{"formula": "TiNb2Al", "sg": "P4/mmm", "xc": "PET-OMAD-S (machine-learned potential)", "remark": "without LO-TO splitting", "maximum zone-center phonon frequency (no LO-TO splitting) [cm-1]": 295}
{"formula": "Au-Ag compound AuAg", "sg": "P4/mmm", "xc": "DFT-PBEsol", "remark": "without LO-TO splitting", "maximum zone-center phonon frequency (no LO-TO splitting) [cm-1]": 166}
{"formula": "CaF2-type Al₂Pt", "case": "biaxial ε∥ = +4.5%, (110) plane", "xc": "PET-OMAD-S (machine-learned potential)", "remark": "without LO-TO splitting", "maximum zone-center phonon frequency (no LO-TO splitting) [cm-1]": 295}
{"formula": "Heusler GaNi₂Ta", "xc": "PET-OMAD-S (machine-learned potential)", "remark": "without LO-TO splitting", "maximum zone-center phonon frequency (no LO-TO splitting) [cm-1]": 198}
{"formula": "cubic ReO₃", "case": "at 20 GPa", "xc": "DFT-PBE", "remark": "without LO-TO splitting", "maximum zone-center phonon frequency (no LO-TO splitting) [cm-1]": 839}
{"formula": "calcium silicide Ca₂Si", "sg": "Fm3̄m", "xc": "DFT-PBEsol", "remark": "without LO-TO splitting", "maximum zone-center phonon frequency (no LO-TO splitting) [cm-1]": 222}
{"formula": "B2 CuPd", "sg": "Pm3̄m", "case": "ε_[110] = -2%, uniaxial", "xc": "MEAM (force field)", "remark": "without LO-TO splitting", "maximum zone-center phonon frequency (no LO-TO splitting) [cm-1]": 182}
{"formula": "ordered Ga₀.₅Al₀.₅N", "sg": "P4/mmm", "case": "ε_[001] = -3%, uniaxial", "xc": "PET-OMat-S (machine-learned potential)", "remark": "without LO-TO splitting", "maximum zone-center phonon frequency (no LO-TO splitting) [cm-1]": 705}
{"formula": "BAlSb₂", "sg": "P4̄m2", "xc": "DFT-PBEsol", "remark": "without LO-TO splitting", "maximum zone-center phonon frequency (no LO-TO splitting) [cm-1]": 518}
{"formula": "rutile MgF₂", "xc": "DFT-PBEsol", "remark": "without LO-TO splitting", "maximum zone-center phonon frequency (no LO-TO splitting) [cm-1]": 507, "experimental value": "highest zone-centre phonon 515 cm⁻¹ (polarized Raman scattering at room temperature)"}
{"formula": "β-Sn", "case": "biaxial ε∥ = +4.5%, (001) plane", "xc": "GFN1-xTB (tight binding)", "remark": "without LO-TO splitting", "maximum zone-center phonon frequency (no LO-TO splitting) [cm-1]": 173, "experimental value": "Sn (β-Sn, I41/amd): highest zone-centre phonon 126.6 cm⁻¹ (Γ5 mode, zero-pressure value of fit to pressure data, Raman spectroscopy)"}
{"formula": "zinc-blende AlP", "sg": "F-43m", "case": "at 1 GPa", "xc": "DFT-PBEsol", "remark": "without LO-TO splitting", "maximum zone-center phonon frequency (no LO-TO splitting) [cm-1]": 441, "experimental value": "AlP (F-43m) at ambient pressure: zone-centre TO phonon 13.2 THz, or 440.3 cm⁻¹"}
{"formula": "Ca-Pd compound CaPd₅", "sg": "P6/mmm", "xc": "PET-OMAD-S (machine-learned potential)", "remark": "without LO-TO splitting", "maximum zone-center phonon frequency (no LO-TO splitting) [cm-1]": 283}
{"formula": "half-Heusler ZnLiAs", "xc": "PET-OMAD-S (machine-learned potential)", "remark": "without LO-TO splitting", "maximum zone-center phonon frequency (no LO-TO splitting) [cm-1]": 328}
{"formula": "ZrSiO4", "sg": "I41/amd", "xc": "PET-OMAD-S (machine-learned potential)", "remark": "without LO-TO splitting", "maximum zone-center phonon frequency (no LO-TO splitting) [cm-1]": 986, "experimental value": "highest zone-centre phonon 1008 cm⁻¹ (zircon, tetragonal, Raman spectroscopy)"}
{"formula": "Li-Rh-Ga compound Li₂RhGa", "sg": "F4̄3m", "xc": "DFT-PBEsol", "remark": "without LO-TO splitting", "maximum zone-center phonon frequency (no LO-TO splitting) [cm-1]": 444}
{"formula": "InBN₂", "sg": "P4̄m2", "xc": "SevenNet-0 (machine-learned potential)", "remark": "without LO-TO splitting", "maximum zone-center phonon frequency (no LO-TO splitting) [cm-1]": 802}
{"formula": "wurtzite BeTe", "xc": "DFT-PBEsol", "remark": "without LO-TO splitting", "maximum zone-center phonon frequency (no LO-TO splitting) [cm-1]": 510, "experimental value": "BeTe (F-43m): highest zone-centre phonon 461 cm⁻¹ (film, Raman scattering)"}
{"formula": "B2 TiRu", "sg": "Pm-3m", "case": "+0.5% biaxial strain in the (001) plane", "xc": "DFT-PBE", "remark": "without LO-TO splitting", "maximum zone-center phonon frequency (no LO-TO splitting) [cm-1]": 214}
{"formula": "Ta-W compound TaW₂", "sg": "I4/mmm", "xc": "DFT-PBE", "remark": "without LO-TO splitting", "maximum zone-center phonon frequency (no LO-TO splitting) [cm-1]": 205}
{"formula": "yttrium ruthenium phosphide YRu₂P₂", "sg": "I4/mmm", "xc": "DFT-PBEsol", "remark": "without LO-TO splitting", "maximum zone-center phonon frequency (no LO-TO splitting) [cm-1]": 435}
{"formula": "rock-salt BaO", "case": "at 1.5 GPa", "xc": "DFT (LDA)", "remark": "without LO-TO splitting", "maximum zone-center phonon frequency (no LO-TO splitting) [cm-1]": 116, "experimental value": "BaO (Fm-3m) at ambient pressure: highest zone-centre phonon 146 cm⁻¹ (infrared TO mode)"}
{"formula": "HfOS", "sg": "P2₁3", "xc": "PET-OMAD-S (machine-learned potential)", "remark": "without LO-TO splitting", "maximum zone-center phonon frequency (no LO-TO splitting) [cm-1]": 595}
{"formula": "cadmium chloride CdCl₂", "sg": "R3̄m", "case": "ε_[112̄0] = +0.8%, uniaxial", "xc": "PBE+D4", "remark": "without LO-TO splitting", "maximum zone-center phonon frequency (no LO-TO splitting) [cm-1]": 220}
{"formula": "NbTiCN", "sg": "P3m1", "xc": "SevenNet-0 (machine-learned potential)", "remark": "without LO-TO splitting", "maximum zone-center phonon frequency (no LO-TO splitting) [cm-1]": 608}
{"formula": "InBP₂", "sg": "P3m1", "case": "constrained to the GaBP₂ lattice", "xc": "PET-OMAD-S (machine-learned potential)", "remark": "without LO-TO splitting", "maximum zone-center phonon frequency (no LO-TO splitting) [cm-1]": 808}
{"formula": "ordered Ta₀.₅Nb₀.₅Si", "sg": "Fm3̄m", "xc": "PET-OMat-S (machine-learned potential)", "remark": "without LO-TO splitting", "maximum zone-center phonon frequency (no LO-TO splitting) [cm-1]": 255}
{"formula": "C40 VSi₂", "sg": "P6₄22", "xc": "DFT-PBEsol", "remark": "without LO-TO splitting", "maximum zone-center phonon frequency (no LO-TO splitting) [cm-1]": 427}
{"formula": "NaHF₂", "sg": "R3̄m", "case": "at 6 GPa", "xc": "DFT-PBEsol", "remark": "without LO-TO splitting", "maximum zone-center phonon frequency (no LO-TO splitting) [cm-1]": 1899, "experimental value": "NaHF2 (R-3m) at ambient pressure: highest zone-centre phonon 1500 cm⁻¹ (A2u, HF2 asymmetric stretch, broad band, vibrational and neutron spectroscopy)"}
{"formula": "D03 AlCu₃", "case": "biaxial ε∥ = +0.8%, (001) plane", "xc": "EAM (force field)", "remark": "without LO-TO splitting", "maximum zone-center phonon frequency (no LO-TO splitting) [cm-1]": 382}
{"formula": "NaCl-type LiBr", "xc": "DFT-PBEsol", "remark": "without LO-TO splitting", "maximum zone-center phonon frequency (no LO-TO splitting) [cm-1]": 181, "experimental value": "LiBr (Fm-3m): highest zone-centre phonon 170 cm⁻¹ (film, far-infrared transmission)"}
{"formula": "antifluorite Li₂Te", "xc": "DFT (r2SCAN)", "remark": "without LO-TO splitting", "maximum zone-center phonon frequency (no LO-TO splitting) [cm-1]": 302}